LDA run on Re2SSe2Te (No. 156) finished: electronic DOS in a window of about ±0.2 eV centered on the Fermi energy = 0.793 states/eV per atom, largest local spin magnetic moment μ_spin = 0.000 μ_B
GGA-PBEsol run on Ba2ZrPbO6 (No. 123) finished: D_calc = 7.315 g/cm^3, average distance from each atom to its closest neighbor = 2.275 angstrom, unit-cell parameter a = 4.242 angstrom, lattice parameter c = 8.441 angstrom, average distance from the Pb site to its 4 nearest neighbors = 2.121 angstrom
SevenNet-l3i5 (machine-learned potential) run on PbHgS2 (R-3m) finished: elastic constant C11 = 74.93 GPa, elastic constant C12 = 73.12 GPa, elastic constant C13 = 54.95 GPa, elastic constant C33 = 93.06 GPa, elastic constant C44 = -0.53 GPa
SevenNet-l3i5 (machine-learned potential) run on cesium lead trichloride (No. 160), (0001) in-plane biaxial strain of +1%, no out-of-plane cell relaxation finished: energy difference ΔE with respect to the unstrained lattice = 1.039 meV atom⁻¹, average in-plane normal stress (+ tensile, − compressive) = 0.428 GPa
GLLB-SC run on CsGeI2Br (No. 47), uniaxial strain ε = +2% along [100] finished: hole effective mass m_h* harmonically averaged over directions = 0.421 mₑ
PET-OMat-S (machine-learned potential) run on PdVGeSi (No. 6) finished: enthalpy of formation = -0.32 eV/atom
r2SCAN+D3(BJ) run on ordered SnTe1.5S0.5 (No. 8), -3% equibiaxial strain in (010) finished: electronic DOS in a window of about ±0.4 eV centered on the Fermi energy = 0.398 states/eV per atom, energy difference ΔE with respect to the unstrained lattice = 8.033 meV atom⁻¹, average in-plane normal stress (+ tensile, − compressive) = -1.354 GPa
r²SCAN run on Ta4AlC3 (No. 194), +1.2% equibiaxial strain in (0001) finished: mean atomic volume = 13.0 Å^3/atom [experimental value: unstrained Ta4AlC3 (P63/mmc): volume = 12.64 Å³/atom (293 K, diffraction)]
MACE-MPA-0 (machine-learned potential) run on Sr2HfZrO6 (P4/mmm) finished: mean atomic volume = 14.5 Å^3/atom
r²SCAN run on MnP-type nickel germanide, uniaxial strain ε = -0.8% along [100] finished: mean atomic volume = 13.3 Å^3/atom [experimental value: unstrained NiGe (Pnma): volume = 13.40 Å³/atom (diffraction)]
GW (G0W0 from PBEsol) run on Mg3ZnO4 (Pm-3m) finished: theoretical smallest direct gap = 5.539 eV
GGA-PBE run on Ca2ZrSnO6 (No. 123), at the lattice parameters of Pb2ZrSnO6 finished: average distance from each atom to its closest neighbor = 2.229 angstrom, average distance from the Ca site to its 12 nearest neighbors = 2.932 angstrom